DFT results

orthorhombic Sr2Cu3O5 [#65]
functional: HISS
remark: doubtful: it relaxed to a cell whose proportions differ from the given one's by over 8%
density of states within about 0.4 eV of the Fermi level: 0.110 states/eV per atom

cubic NbIr3 [#221]
functional: r2SCAN
volume: 14.8 Å³ per atom
experiment: volume 14.75 Å³/atom (diffraction)

tetragonal MnPd6In [#123], lead atom occupying an indium lattice site (Pb_In), on 1 of 4 sublattice sites
functional: rMS-RPBEl
density of states within about 0.4 eV of the Fermi level: 0.771 states/eV per atom
spin polarisation near the Fermi level: 0.38 %
net spin moment of the cell: 18.42 μB
largest spin moment on one atom: 4.055 μB

NaFe2BiO6 [R3], neutral Fe vacancy (site 1 of 2), 40-atom cell
functional: HSE06
calculated gap between filled and empty levels: 0.000 eV
net spin moment of the cell: 24 μB
largest spin moment on one atom: 3.717 μB

Cu7Sn [Fm-3m], Sb substituting for Sn, 1 in 4
functional: HSE06
density of states within about 0.4 eV of the Fermi level: 0.224 states/eV per atom

L12 TiPd3
functional: r²SCAN-L
remark: doubtful: the average over energy may be far from the value at the Fermi level itself, and can even change the other way
density of states within about 0.4 eV of the Fermi level: 0.909 states/eV per atom

SnSiO3 [R-3]
functional: DD-r²SCANH
calculated widest gap near the Fermi level: 3.940 eV
calculated gap between filled and empty levels: 3.940 eV

orthorhombic In2BiTe(010) surface [#63], t_film = 8.9 Å
functional: PBEsol
surface energy: 0.29 J/m²

hexagonal CaHgSn(11-20) surface [#186], t_film = 9.6 Å
functional: r²SCAN+SOC
remark: doubtful: the gap is so narrow that the bands may be crossed or inverted
calculated smallest direct gap: 0.143 eV

rhombohedral Li7TaO6 [#146], iridium atom occupying a tantalum lattice site (Ir_Ta), on 1 of 4 sublattice sites
functional: r2SCAN
remark: doubtful: the run may have ended in a false, metastable or unconverged electronic or spin state
calculated gap between filled and empty levels: 0.000 eV

orthorhombic HfCrSi(100) surface [#62], t_film = 13.3 Å
functional: vdW-DF2
density of states within about 0.2 eV of the Fermi level: 0.703 states/eV per atom
spin polarisation near the Fermi level: 1.73 %
largest spin moment on one atom: 2.981 μB

pyrochlore In2Ge2O7, tungsten atom occupying a germanium lattice site (W_Ge), on 1 of 8 sublattice sites
functional: BEEF-vdW
remark: doubtful: the moment doesn't fit the electron count, so bands are partly filled on this k-mesh
net spin moment of the cell: 1.188 μB
largest spin moment on one atom: 0.832 μB

tetragonal Ta2MnCo [#123]
functional: r2SCAN
density of states within about 0.4 eV of the Fermi level: 0.387 states/eV per atom
spin polarisation near the Fermi level: 41.47 %
largest spin moment on one atom: 1.625 μB

C14 Laves phase TiCr2(10-10) surface, t_film = 12.5 Å
functional: PBEsol
density of states within about 0.2 eV of the Fermi level: 1.009 states/eV per atom

orthorhombic Sc2Te3(100) surface [#70], t_film = 4.1 Å
functional: mBEEF
ionization potential: 5.50 eV

orthorhombic Cd8S5SeTe2 [#25], neutral tellurium monovacancy (V_Te), 32-atom simulation cell
functional: HSEsol
calculated widest gap near the Fermi level: 1.491 eV
calculated gap between filled and empty levels: 1.491 eV